With PBEsol, we obtain for monoclinic scandium niobium vanadium oxide Sc2NbVO7 (space group Cm) a volume of 13.2 Å³/atom. Calculations on tetragonal strontium magnesium sulfide SrMgS2 (space group P4/mmm) with PBEsol yield a mean electron mass of 0.19 m_e. Calculations on CaHgF4 (space group P4/mmm) (1 + 1 superlattice) with TASK (remark: doubtful) yield a hole mass (harmonic mean over directions) of 1.079 m_e. With LDA, we obtain for monoclinic HfZr2S4Se2 (space group Cm) a volume of 21.7 Å³/atom. Calculations on monoclinic RbPBr6 (space group C2/m) with HSE06 yield a lowest optical phonon at the zone centre (negative if imaginary) of 24.23 cm⁻¹. Calculations on MgSc2N (space group R-3m) with PBEsol yield a phonon-limited resistivity at 300 K of 31.0 μΩ cm. Calculations on VHf2NbC4 (space group Cmmm) with HSE12s yield a density of states within about 0.2 eV of the Fermi level of 0.314 states/eV per atom. With SevenNet-l3i5 (machine-learned potential), we obtain for tetragonal GdTeCl (space group P4/nmm) an elastic constant C44 of 18.69 GPa, a Poisson's ratio (Hill average) of 0.340, a longitudinal speed of sound in a polycrystal of 3.627 km/s, a transverse speed of sound in a polycrystal of 1.788 km/s and an elastic Debye temperature of 200.4 K. With rVV10, we obtain for Sc3BiSeTe5 (space group Cm) (remark: without LO-TO splitting) a top optical phonon of 242 cm-1. With optB88-vdW, we obtain for monoclinic RbKCaPbO4 (space group P2/m) a mean electron mass of 0.33 m_e. With PBEsol+U, we obtain for monoclinic zinc vanadium oxide Zn2VO4 (space group C2/m) a net moment of 0.14 μB/atom. Calculations on trigonal Mg2Al2Te4Se (space group P-3m1) with rVV10 (remark: without LO-TO splitting) yield a top optical phonon of 389 cm-1. Calculations on orthorhombic Cu2ZnPbS2Se2 (space group Fmm2) with AM05 yield a density of states within about 0.2 eV of the Fermi level of 0.317 states/eV per atom. With rVV10, we obtain for monoclinic AsBi5 (space group Cm) a density of states within about 0.4 eV of the Fermi level of 0.308 states/eV per atom. With HSE06, we obtain for Au2CuVTe4 (space group P-42m) a calculated band gap of 0.88 eV. With WC, we obtain for wurtzite indium phosphide (space group P63mc) (-0.8% biaxial strain in the (11-20) plane) a volume of 25.1 Å³/atom. When unstrained InP (F-43m) is measured, the volume is 25.41 Å³/atom (diffraction).